## Ge3Pt2 (space group P-3m1)
DFT-LDA results
atomic volume: 17.1 Å³ per atom

## CCaN2 (space group R-3m), at p = 8 GPa
GGA-PBE results
atomic volume: 13.4 Å³ per atom
measured: CCaN2 (R-3m) at ambient pressure: volume = 14.54 Å³/atom (diffraction)

## AlBP2 (space group P-4m2), -2% uniaxial strain along [100]
GGA-PBEsol results
atomic volume: 15.5 Å³ per atom

## MgCN2 (space group R-3m)
GGA-PBEsol results
atomic volume: 10.9 Å³ per atom

## AgAuInSn (space group P3m1)
r²SCAN results
atomic volume: 22.7 Å³ per atom

## vacancy-ordered double perovskite Cs2I6Te, under biaxial strain of +1.6% in the (001) plane
SevenNet-l3i5 (machine-learned potential) results
atomic volume: 50.0 Å³ per atom

## B1 CZr
MACE-MPA-0 (machine-learned potential) results
atomic volume: 13.2 Å³ per atom
measured: volume = 12.98 Å³/atom (298 K, diffraction)

## Al3As4B (space group P-43m)
revTPSS results
atomic volume: 20.5 Å³ per atom

## LaO3Y (space group P-6m2)
PET-OMAD-S (machine-learned potential) results
atomic volume: 20.7 Å³ per atom

## Br2CsF (space group P4/mmm), under biaxial strain of +1% in the (001) plane
r²SCAN results
atomic volume: 34.0 Å³ per atom

## MoSiC2 (space group P63mc)
GGA-PBEsol results
atomic volume: 11.5 Å³ per atom

## AlN2Sb (space group R-3m)
DFT-LDA results
atomic volume: 11.4 Å³ per atom

## TiSiC2 (space group R3m)
GGA-PBE results
atomic volume: 11.8 Å³ per atom

## tetragonal H2Ti
GGA-PBEsol results
atomic volume: 7.0 Å³ per atom
measured: volume = 7.25 Å³/atom (diffraction)

## SeZn
r²SCAN results
atomic volume: 22.7 Å³ per atom
measured: volume = 22.76 Å³/atom (diffraction)

## Ge, at p = 3 GPa
GGA-PBEsol results
atomic volume: 21.9 Å³ per atom
measured: Ge (Fd-3m) at ambient pressure: volume = 22.63 Å³/atom (diffraction)